Computed values

## ZrSi2C3 [#119]
SCAN results
theoretical energy band gap: 0.5 eV

## CuZn2 [#227]
LDA results
theoretical energy band gap: 0.0 eV

## platinum monosilicide [#62], same cell size and shape as NiSi
PBE results
theoretical energy band gap: 0.0 eV
experiment: unstrained PtSi (B31, Pnma): band gap 0 eV (a metal, no gap)

## FeCoBaAs2 [#119], -2% (001) biaxial strain
PBEsol results
theoretical energy band gap: 0.0 eV

## TiSnPb2S6 [#6]
rVV10 results
theoretical energy band gap: 0.0 eV

## zirconium chloronitride, two-dimensional structure, biaxial strain ε_∥ = -1.2%
LDA (VWN) results
theoretical energy band gap: 1.9 eV

## ordered Hf0.5Zr0.5O2 [#115]
r²SCAN0 results
theoretical energy band gap: 7.1 eV

## Ga2InB3N6 [R3], at 3 GPa
r²SCANh results
theoretical energy band gap: 2.9 eV

## AlNiFePt [#216]
r2SCAN results
theoretical energy band gap: 0.0 eV

## SrCdF4 [P4/mmm]
HSE06@PBE results
theoretical energy band gap: 6.0 eV

## ordered Sn0.5Si0.5C [#186], -0.5% strain applied along the [0001] axis
B3LYP results
theoretical energy band gap: 2.6 eV

## trigonal elemental selenium
PBE+D3(BJ) results
theoretical energy band gap: 0.4 eV
experiment: band gap 1.8 eV (hexagonal selenium, quoted experimental value)

## Ti2ZrBa3O9 [#25], pressure: 4 GPa
HSE06 results
theoretical energy band gap: 3.7 eV

## B5AlN6 [#156]
HSE06+D3(BJ)-ATM results
theoretical energy band gap: 4.5 eV

## In2BAs3 [P3m1], +2% biaxial strain in the (0001) plane
PBE results
theoretical energy band gap: 0.0 eV

## ordered Si0.25Ge0.75 [#156]
LDA results
theoretical energy band gap: 0.2 eV